Simulation summary

Calculations on TlBa4InTa2O12 in P4/m with DFT-r2SCAN yield an average volume per atom of 15 Å3/atom.

With DFT-r2SCAN, we obtain for Cu23Au7Tl2 in I4/mmm an average volume per atom of 14 Å3/atom.

With DFT-r2SCAN, we obtain for GaBF4 in Pnma an average volume per atom of 14 Å3/atom.

With r²SCAN+rVV10, we obtain for In2Al4AsP5 in Cm an average volume per atom of 22 Å3/atom.

With r²SCAN+rVV10, we obtain for Be5Sb2Te4 in C222_1 an average volume per atom of 24 Å3/atom.

Calculations on Ag2Hg2SiSeS4 in C2 with DFT-r2SCAN yield an average volume per atom of 24 Å3/atom.

Calculations on Pb2Sc7N6 in P6_3/mmc with r²SCAN+rVV10 yield an average volume per atom of 14 Å3/atom.

Measurements on Sb2Te3 (R-3m) find a volume of 31.97 Å³/atom (302 K, diffraction). Calculations on rhombohedral antimony telluride with r²SCAN+rVV10 yield an average volume per atom of 33 Å3/atom.

With DFT-r2SCAN, we obtain for Cs6KCaV2SbO8 in P63/mmc an average volume per atom of 29 Å3/atom.

With r²SCAN+rVV10, we obtain for Mg2ZnTeSe2 in Imm2 an average volume per atom of 27 Å3/atom.

With DFT-r2SCAN, we obtain for Sc4Se4S in I4/m an average volume per atom of 22 Å3/atom.

Calculations on CuSi2BN4 in Pmn2_1 with DFT-HSE06 yield an average volume per atom of 9 Å3/atom.